Simulation summary

[B3PW91] copper aluminum telluride (P3m1), biaxially strained by -1% in the (0001) plane: theoretical band gap E_g = 0.56 eV; vs experiment: unstrained CuAlTe2 (I-42d): band gap 2.06 eV
[HSE06@PBE] Hf2SiN4 (Cc): theoretical band gap E_g = 3.52 eV
[PBE+U] cubic BTO (Pm-3m): theoretical band gap E_g = 2.03 eV; vs experiment: band gap 3.41 eV (thermal gap from high-temperature equilibrium conductivity (above 600 C), conductivity minimum vs PO2)
[HSE06@PBE] PbMgO2 (P4mm): theoretical band gap E_g = 2.86 eV
[GW (G₀W₀@PBEsol)] wurtzite zinc(II) oxide, biaxially strained by +1.5% in the (0001) plane: theoretical band gap E_g = 2.05 eV; vs experiment: unstrained ZnO (P63mc): band gap 3.2 eV (bulk)
[HSE06@PBE] In2SeS (P-6m2), biaxially strained by -0.8% in the (0001) plane: theoretical band gap E_g = 1.35 eV
[PBEsol] CuZr (Cm), +3% biaxial strain in the (010) plane, other dimensions held: theoretical band gap E_g = 0.00 eV
[mBJ] Ti2ZrHfO8 (I-4), biaxially strained by +1.2% in the (001) plane: theoretical band gap E_g = 4.02 eV
[PBE0] Al2AsSb (R3m): theoretical band gap E_g = 1.75 eV
[PW91] cubic perovskite LAO, biaxially strained by +3% in the (110) plane: theoretical band gap E_g = 2.95 eV; vs experiment: unstrained LaAlO3 (perovskite): band gap 5.6 eV (d-state bandgap)
[PW91+SOC] FeRu (P4/mmm), -1% uniaxial strain along [100] (remark: doubtful): theoretical band gap E_g = 0.00 eV
[GW (G₀W₀@PBE)] BaMgF4 (P4/mmm): theoretical band gap E_g = 8.14 eV; vs experiment: BaMgF4 (Cmc21): optical gap 9.5 eV (absorption onset from transmission and excitation spectra)